DFT results

epsilon-FeSi (space group P213), +2% biaxial strain in the (111) plane by PBE (remark: without LO-TO splitting) -> highest zone-center phonon 461 cm-1 [observed: unstrained FeSi (cubic B20, P213): highest zone-centre phonon 436 cm⁻¹ (Raman scattering)]
Ga4P3As (space group Pmm2) by LDA -> hole mass (harmonic mean over directions) 0.180 m_e
Li4NiZnSi2 (space group P-3m1) by PBE -> formation energy -0.3 eV/atom
ZnCuO2 (space group No. 187) by revPBE (remark: doubtful) -> magnetic moment 0.0 μB/atom